First-principles data

## cubic O7 Te1 Zn4 [F-43m]
DFT-r2SCAN results
cell volume per atom: 13.1 Å^3/atom

## orthorhombic Nb2 O10 Th1 W1 [Cmm2]
r2SCAN+rVV10 results
cell volume per atom: 14.0 Å^3/atom

## monoclinic lutetium tungstate [Pm]
DFT-r2SCAN results
cell volume per atom: 23.2 Å^3/atom

## orthorhombic Al3 Ga2 Ge10 P5 [Pmm2]
DFT-r2SCAN results
cell volume per atom: 21.6 Å^3/atom

## monoclinic Cu2 Ga2 S3 Se1 [C2]
r2SCAN+rVV10 results
cell volume per atom: 19.1 Å^3/atom

## NiAs-type platinum monobismuthide [P63/mmc]
r2SCAN+rVV10 results
cell volume per atom: 22.8 Å^3/atom
lab value: volume = 22.13 Å³/atom (diffraction)

## monoclinic Cs1 Hg1 Sb1 [C2/m]
r2SCAN+rVV10 results
cell volume per atom: 44.8 Å^3/atom

## tetragonal Co1 Fe2 Ir1 [P4/mmm]
DFT-r2SCAN results
cell volume per atom: 12.5 Å^3/atom

## rhombohedral Al1 Co1 O3 [R3c]
r2SCAN+U results
cell volume per atom: 8.5 Å^3/atom

## MgCdI4 [I-4]
r2SCAN+rVV10 results
cell volume per atom: 40.3 Å^3/atom

## tetragonal V2 Zr1 [I41/amd]
DFT-r2SCAN results
cell volume per atom: 17.3 Å^3/atom
lab value: V2 Zr1 (Fd-3m): volume = 17.23 Å³/atom (diffraction)

## monoclinic Lu1 O6 Sb3 [Pc]
DFT-r2SCAN results
cell volume per atom: 15.2 Å^3/atom

## tetragonal As1 Ir1 La1 [I41md]
DFT-r2SCAN results
cell volume per atom: 22.2 Å^3/atom

## rhombohedral Freon 116 [R-3]
r2SCAN+rVV10 results
cell volume per atom: 11.5 Å^3/atom

## HfW2O8 [P-3m1]
optB86b-vdW results
cell volume per atom: 16.1 Å^3/atom

## Be5Ge2Si3N10 [P-4m2]
DFT-HSE06 results
cell volume per atom: 8.6 Å^3/atom

## orthorhombic beryllium chromite [Pnma]
r2SCAN+U results
cell volume per atom: 9.1 Å^3/atom

## hexagonal Cu1 Ho1 O3 [P63cm]
r2SCAN+U results
cell volume per atom: 12.0 Å^3/atom

## InSnBi [P63/mmc]
r2SCAN+rVV10 results
cell volume per atom: 28.6 Å^3/atom

## MoO3 [P-1]
DFT-r2SCAN results
cell volume per atom: 13.4 Å^3/atom
lab value: MoO3 (Pnma): volume = 12.69 Å³/atom (diffraction)

## TiVOs6B16 [P-6m2]
DFT-r2SCAN results
cell volume per atom: 8.9 Å^3/atom

## rhombohedral Ru4 Sc3 Sn1 [R3]
DFT-r2SCAN results
cell volume per atom: 16.8 Å^3/atom

## tetragonal Ga1 In4 N5 [I-4]
DFT-r2SCAN results
cell volume per atom: 14.7 Å^3/atom

## Li3MgZrNb3W4O24 [P2]
DFT-r2SCAN results
cell volume per atom: 11.5 Å^3/atom

## hexagonal Cu4 La3 O8 Sc1 [P63/mmc]
DFT-r2SCAN results
cell volume per atom: 16.7 Å^3/atom

## LiAl4O5(OH)3 [Pm]
DFT-r2SCAN results
cell volume per atom: 7.6 Å^3/atom

## bcc gold
DFT-r2SCAN results
cell volume per atom: 17.6 Å^3/atom
lab value: Au (Fm-3m): volume = 16.96 Å³/atom (diffraction)

## rhombohedral Cd2 Hf7 O16 [R-3]
DFT-r2SCAN results
cell volume per atom: 12.2 Å^3/atom

## orthorhombic Au1 O2 Tl1 [Imma]
DFT-r2SCAN results
cell volume per atom: 16.2 Å^3/atom

## LiCaLuMg13Se15S [R3m]
DFT-r2SCAN results
cell volume per atom: 21.1 Å^3/atom

## tetragonal As4 Ga2 Hg1 Si1 [I-4]
DFT-r2SCAN results
cell volume per atom: 23.4 Å^3/atom

## trigonal Al14 Ge2 La6 Sb19 Sn18 [P-3m1]
DFT-r2SCAN results
cell volume per atom: 32.1 Å^3/atom